DFT results

Task: estimate the PET-MAD-S 1.6+D3(BJ) (machine-learned potential) result for Hf3ZrSe5Te3 (Pm) (-4.5% biaxial strain in the (001) plane).
Answer: cell volume per atom 25.5 Å^3/atom

Task: estimate the PET-OMAD-S (machine-learned potential) result for Sr₅Cl₂Br₈ (P4/n, No. 85).
Answer: cell volume per atom 29.8 Å^3/atom

Task: estimate the EAM (force field) result for Co9Ag (Amm2).
Answer: cell volume per atom 11.8 Å^3/atom

Task: estimate the DFT (PBEsol) result for PtSn intermetallic (Pm3̄m, No. 221).
Answer: cell volume per atom 18.4 Å^3/atom
In the lab, PtSn (P63/mmc) shows a volume of 19.78 Å³/atom (diffraction).

Task: estimate the DFT (PBEsol) result for anatase (TiO₂) (+2.4% uniaxial strain along [001]).
Answer: cell volume per atom 11.4 Å^3/atom
As measured, unstrained TiO2 (I41/amd) has a volume of 11.37 Å³/atom (298 K, diffraction).

Q: What does MACE-MPA-0 (machine-learned potential) give for Ge3Si3N8 (Pm) (at 2 GPa)?
A: The cell volume per atom is 11.5 Å^3/atom.

Q: What does MACE-MPA-0 (machine-learned potential) give for BiScO3 (Pm-3m)?
A: The cell volume per atom is 13.6 Å^3/atom.
In the lab, BiScO3 (C2) shows a volume of 13.73 Å³/atom (diffraction).

Q: What does PBE+D3 give for ZnGeN₂ (P6̄m2, No. 187)?
A: The cell volume per atom is 13.5 Å^3/atom.
Experimentally, ZnGeN2 (Pna21) has a volume of 11.40 Å³/atom (diffraction).

Task: estimate the optB88-vdW result for Nb₃W₂Mo intermetallic (P3m1, No. 156) (-1.6% uniaxial strain along [11-20]).
Answer: cell volume per atom 17.0 Å^3/atom

Task: estimate the DFT (PBEsol) result for the indium aluminum fluoride InAl₂F₉ (P4/mmm, No. 123) (remark: doubtful).
Answer: cell volume per atom 14.0 Å^3/atom

Task: estimate the Stillinger-Weber (force field) result for the cadmium mercury telluride Cd₃HgTe₄ (Cm, No. 8) (-1% biaxial strain in the (100) plane).
Answer: cell volume per atom 33.5 Å^3/atom

Q: What does vdW-DF-cx give for GaAgSeS (I2₁2₁2₁, No. 24)?
A: The cell volume per atom is 23.3 Å^3/atom.